DFT results

Task: estimate the DFT-PBEsol result for Pb2SnTiO6 (P4/mmm) (remark: doubtful: the differences between the cells may be largely numerical noise or rounding).
Answer: hole effective mass (harmonic mean over directions) 1.443 m₀

Task: estimate the PBE+U result for tetragonal Ag2 Fe1 Na1 O3 (P42/mnm).
Answer: magnetization M 0.0 μB/atom

Q: What does DFT-PBEsol give for monoclinic As2 Ga1 Li1 O7 (C2)?
A: The atomic volume is 11 Å^3/atom.

In the lab, Cs2MoCl6 (Fm-3m) shows a volume of 29.58 Å³/atom (293 K, diffraction).
Q: What does MACE-MPA-0 (machine-learned potential) give for Cs2MoCl6 (Fm-3m)?
A: The atomic volume is 35 Å^3/atom.

Task: estimate the r2SCAN+rVV10 result for Ba2TiSnO6 (P4/mmm).
Answer: computed min. direct gap 2.493 eV

Task: estimate the DFT-PBEsol result for tetragonal ordered Sc0.25In0.25Al0.5N (I-4) (-2% biaxial strain in the (001) plane).
Answer: strain perpendicular to the (001) plane 2.702 %

Task: estimate the DFT-PBEsol result for orthorhombic Hf1 Nb1 Si4 Ti2 (Pmmm) (at 2.5 GPa).
Answer: largest Hf–ligand distance in the first coordination shell 2.895 Å and volume change -1.716 %

Q: What does DFT-PBE give for AlB2-type yttrium diboride (-2% biaxial strain in the (0001) plane) (remark: doubtful)?
A: The strain energy per atom is 12.03 meV atom⁻¹.

Q: What does vdW-DF2 give for hexagonal La1 Pb2 Ru3 (P6/mmm) (at 1.5 GPa)?
A: The magnetization M is 0.0 μB/atom.

Q: What does DFT-PBEsol give for WCrB8 (C2/m)?
A: The D(E) averaged from about 0.2 eV below to about 0.2 eV above EF is 0.109 states/eV per atom.

Q: What does SevenNet-0 (machine-learned potential) give for cubic perovskite lead titanate (started as Pmmm)?
A: The total energy with respect to the Pm-3m structure is 0.00 meV atom⁻¹.

Q: What does DFT (LDA) give for half-Heusler zirconium nickel tin (remark: without LO-TO splitting)?
A: The maximum zone-center phonon frequency (no LO-TO splitting) is 233 cm^-1.